Calculations on tetragonal ordered Ba0.5Sr0.5TiO3 (space group No. 123) with DFT-PBE yield a mean atomic volume of 12.6 Å3/atom.

Calculations on WN (space group I4/mmm) with PET-OMAD-S (machine-learned potential) yield a mean atomic volume of 11.5 Å3/atom. As measured, WN (P-6m2) has a volume of 10.23 Å³/atom (diffraction).

Calculations on trigonal ordered Sc0.5Al0.5N (space group No. 164) with DFT (LDA) yield a mean atomic volume of 9.5 Å3/atom.

Calculations on Ni4GeSi3 (space group Pm) with DFT (LDA) yield a mean atomic volume of 11.9 Å3/atom.